First-principles data

When AgP2VSe6 in C2, no. 5 is calculated with r2SCAN+D3(BJ), the total magnetic moment per atom is 0.2 μ_B/atom. In the lab, it shows a saturation moment per atom of 0.15 μB (isothermal magnetization).
We ran DFT-PBEsol on Fe3NiAsP in Pmn2_1, no. 31 and found that its total magnetic moment per atom is 0.7 μ_B/atom.
We ran DFT-PBE on the (101) face of fct CoPt (film thickness 8.7 Å) and found that its total magnetic moment per atom is 1.1 μ_B/atom.
We ran rVV10 on a 2D slab of MnCl3 in P3_212, no. 153 (1-layer-thick film) (remark: not the ground state) and found that its total magnetic moment per atom is 1.0 μ_B/atom.
When the (11-20) face of NaCrSe2 in R-3m, no. 166 (film thickness 7.6 Å) is calculated with DFT-r2SCAN, the total magnetic moment per atom is 0.8 μ_B/atom.
When the (001) face of MoFe2B4 in Immm, no. 71 (film thickness 12.5 Å) is calculated with optB86b-vdW, the total magnetic moment per atom is 0.3 μ_B/atom.
We ran DFT-PBE on Heusler Ni2MnSn in Fm-3m, no. 225 and found that its total magnetic moment per atom is 1.0 μ_B/atom. In the lab, it shows a saturation moment per atom of 1.05 μB (L21, spontaneous magnetisation at 4.2 or 5 K).
We ran DFT-PBE on the (10-10) face of CoF3 in R-3c, no. 167 (film thickness 7.4 Å) (remark: not the ground state; doubtful) and found that its total magnetic moment per atom is 1.0 μ_B/atom.